Calculated properties

formula	space group	case	theory	remark	result	experimental value
ordered Ba₀.₅Sr₀.₅SnS₂	P2/m, No. 10	-	DFT-PBEsol	-	elastic Debye temperature 274.4 K	-
LaAlO₃	P6₃/mmc, No. 194	-	AM05	-	volume 13 Å³/atom	LaAlO3 (Pm-3m): volume = 11.11 Å³/atom (diffraction)
CuCl₃	C2/m, No. 12	-3.6% uniaxial strain along [001]	EV93	-	magnetic moment 0.0 μB/atom	-
PtAu5	C2/m	-	PET-MAD-S 1.6 (machine-learned potential)	-	volume 17 Å³/atom	-
Hf₂AlN₃	Immm, No. 71	on the lattice of Hf2ZrN3	DFT-PBEsol	-	lowest optical phonon at the zone centre (negative if imaginary) 68.71 cm⁻¹	-
ScCu₅	F4̄3m, No. 216	-	r2SCAN+SOC	-	density of states within about 0.2 eV of the Fermi level 0.586 states/eV per atom	-
Cs₂SI₂Cl₂Br₂	Fmmm, No. 69	-	PET-MAD-S 1.6 (machine-learned potential)	-	volume 35 Å³/atom	-
zincblende BeSe	F4̄3m, No. 216	+1% biaxial strain in the (001) plane	DFT-PBEsol	-	static dielectric constant 8	-
Ti3TeS5	Cm	-	rVV10	-	density 3.755 g/cm³; mean distance to the nearest neighbour 2.478 Å; lattice constant a 5.941 Å; lattice constant b 10.30 Å; lattice constant c 6.482 Å; β of the conventional cell 105.9 °	-
La₄Mg₃Ga	R3̄m, No. 166	at 2 GPa	DFT-HSE06	-	calculated band gap 0.0 eV	-
Nb₆WZn	I4/mmm, No. 139	-	PET-OMat-S (machine-learned potential)	-	lowest optical phonon at the zone centre (negative if imaginary) 81.44 cm⁻¹	-
ordered MgS₀.₆Se₀.₂Te₀.₂	Imm2, No. 44	at 2 GPa	DFT-r2SCAN	-	static dielectric constant 7	-
Cs2HfBr2I4	C2/m	on the lattice of Tl2HfBr2I4	PET-OMat-S (machine-learned potential)	without LO-TO splitting	highest zone-center phonon 195 cm-1	-
BeCdSSe	Pmc2₁, No. 26	-	SCAN+rVV10	-	formation energy -0.9 eV/atom	-
TaNbV3Al	R3m	-	RPA@r2SCAN	-	energy of mixing from Nb2V3Al and Ta2V3Al in the R-3m structure 0.098 meV/atom	-
NbRuCu₂	P4/mmm, No. 123	-	DFT (LDA)	-	density of states within about 0.2 eV of the Fermi level 0.713 states/eV per atom; mean Fermi velocity 3.447 10⁵ m/s	-
Ru₂Co₂Ni	P2/m, No. 10	-	rev-vdW-DF2	-	magnetic moment 0.7 μB/atom	-
LaRh₂GaGe	I4mm, No. 107	-	PET-OMAD-S (machine-learned potential)	without LO-TO splitting	highest zone-center phonon 252 cm-1	-
VPd₂Ag	P4/mmm, No. 123	-	DFT-r2SCAN	-	elastic constant C13 130.6 GPa; elastic constant C33 217.1 GPa; elastic constant C44 73.63 GPa; Poisson's ratio (Hill average) 0.342; longitudinal speed of sound in a polycrystal 4.838 km/s; transverse speed of sound in a polycrystal 2.369 km/s	-
Zr8LiPdAg2	I4/mmm	-	DFT-r2SCAN	without LO-TO splitting	highest zone-center phonon 407 cm-1	-
In₂AlP₂Bi	P3̄m1, No. 164	-	r2SCAN+rVV10	doubtful: it includes the strain energy of another functional's geometry	formation energy -0.1 eV/atom	-
AuIn₂Sn	I4̄m2, No. 119	-	HISS+SOC	-	density of states within about 0.2 eV of the Fermi level 0.367 states/eV per atom; mean Fermi velocity 13.37 10⁵ m/s	-
TaV₅Sn₆	Immm, No. 71	-	PET-MAD-S 1.6 (machine-learned potential)	-	transverse speed of sound in a polycrystal 2.927 km/s; elastic Debye temperature 353.1 K	-
SrBi₂ZrO₆	R3, No. 146	at 4 GPa	DFT-r2SCAN	-	volume 15 Å³/atom	-
CoPSe	P2₁3, No. 198	-	r2SCAN+rVV10	-	volume 14 Å³/atom	-
IrPS	P2₁3, No. 198	-	DFT-PBEsol	without LO-TO splitting	highest zone-center phonon 469 cm-1	-
Pb₃Zn₂S₂Se₃	R3m, No. 160	-	r2SCAN+rVV10	-	hole mass (harmonic mean over directions) 0.313 m_e	-
ScZr₃	Pmm2, No. 25	-	DFT-HSE06	-	calculated band gap 0.0 eV	-
CrSi₂	I4/mmm, No. 139	-	LAK	-	formation energy -0.1 eV/atom	CrSi2 (P6222): formation enthalpy = -23.1 kcal/mol (298 K)
ordered Ta₀.₅Nb₁.₅Sn	Amm2, No. 38	-	LAK	doubtful: it includes the strain energy of another functional's geometry	formation energy -0.1 eV/atom	-
MgZn₅S₃Te₃	P3m1, No. 156	-	r2SCAN+D4	-	calculated band gap 0.7 eV	-
Ti2InC	P63/mmc	+1.2% biaxial strain in the (10-10) plane	DFT-PBEsol	-	resistivity at 300 K 12 μΩ cm	unstrained Ti2InC (P63/mmc): resistivity = 20 μΩ cm (300 K)